DFT results

Calculations on Bi2Pt2O7 pyrochlore with an optimally tuned hybrid with spin-orbit coupling yield a computed VBM–CBM gap of 1.62 eV. With r²SCAN+rVV10, we obtain for K2SnBi (#57) a degree of elongation of the equilibrium particle shape of 1.02, an equilibrium morphology flatness of 1.104, an area fraction of the dominant facet family in the Wulff shape of 28 %, a mean surface energy of the equilibrium morphology of 0.38 J m⁻², a formation energy of a 5 nm nanoparticle of -0.349 eV per atom and a sphericity (Wulff construction) of 0.95. Calculations on PbCd15Se16 (#229) with B3LYP yield a formation energy per atom of -0.58 eV per atom. With r²SCAN, we obtain for the (1-12) facet of La7LuAg8O16 (#2) a specific surface energy of 0.58 J m⁻². Calculations on the (111) facet of LaCu5Sn (#62) with r²SCAN yield a specific surface energy of 1.29 J m⁻². Calculations on Ag4ScIr3(SO4)8 (#2) (spin-restricted) with r²SCANh yield a formation energy per atom of -1.31 eV per atom. With r²SCAN, we obtain for the (110) facet of Zn27O26Se (#216) a specific surface energy of 0.98 J m⁻². With r²SCAN, we obtain for the (20-1) facet of MoSb2 (#12) a work function of 4.70 eV. Calculations on tetragonal SiS2 (#122) with HSE yield a computed smallest direct band-gap energy Eg,dir of 4.33 eV. With r²SCAN+rVV10, we obtain for LiCu2 (#227) a shear modulus μ of 42 GPa and a Young's modulus E of 108 GPa. Calculations on the (100) surface of PrGaO3 (Pnma) with r²SCAN+rVV10 (remark: about 0.7 eV less on a face of like energy; 4f levels left out) yield a depth of the conduction band minimum below the vacuum level in semilocal DFT of 2.44 eV and a semilocal IP of 6.99 eV. With r²SCAN, we obtain for the (20-21) surface of Fe3GaSn2 (P6/mmm) a work function of 4.37 eV. Calculations on the (21-37) facet of Ta2Mo5 (#166) with r²SCAN yield a work function of 3.98 eV. With optB86b-vdW, we obtain for monoclinic NbTe2 (#12) an atomic volume of 26.2 Å3/atom. As measured, it has a volume of 26.20 Å³/atom (diffraction). With HSE06 with spin-orbit coupling, we obtain for Ga2BiP (#122) an energy gap Eg from HSE06 with spin-orbit interaction of 0.26 eV and an E_inv (HSE06, negative for inverted bands) of 0.26 eV. Calculations on SmRhBi (#62) with r²SCAN yield a ρ of 11.02 g/cm³, a decomposition energy (negative if stable) of 19 meV per atom and a density of states at the Fermi energy of 0.56 per eV per atom. Calculations on Lu2OsIn (#123) with r²SCAN+rVV10 yield a shear modulus μ of 57.1 GPa and a Young's modulus E of 144 GPa. With r²SCAN, we obtain for β-NbPt3 a ρ of 17.99 g/cm³, a decomposition energy (negative if stable) of -77 meV per atom, an E_coh per atom of 6.59 eV per atom and a density of states at the Fermi energy of 0.40 per eV per atom. With r²SCAN+rVV10, we obtain for the (20-1) facet of Ga7BSe20 (#8) a specific surface energy of 0.16 J m⁻². With NEVPT2, we obtain for MgTeO4 (#63) a Ni(II) ³T2 crystal-field band energy of 0.953 eV, a ³T1(F) crystal-field transition energy of divalent nickel of 1.66 eV and an energy of the ³T_1(³P) absorption band of Ni²⁺ of 3.29 eV. Calculations on an interstitial H atom in LaMg11Hg (#12) with BEEF-vdW yield a binding energy of a single interstitial H atom of 0.04 eV, an effective volume of one added hydrogen atom of 1.9 Å^3 and a M_tot(host cell + one H atom) − M_tot(host cell) of 0.00 Bohr magnetons. With r²SCAN, we obtain for ErPdTl (P-62m) a ρ of 12.31 g/cm³, a decomposition energy (negative if stable) of -3 meV per atom and a density of states at the Fermi energy of 0.72 per eV per atom. Calculations on B3 AlAs with a search for surface states (r²SCAN) yield a computed energy depth to which empty surface states extend into the bandgap of 0.49 eV, a computed intrusion of filled surface bands into the bulk gap of 0.00 eV and a computed total extent of surface states into the band gap of 0.49 eV. With r²SCAN+rVV10, we obtain for Rb2Sn2Te3 (P21/c) an incompressibility of 15 GPa.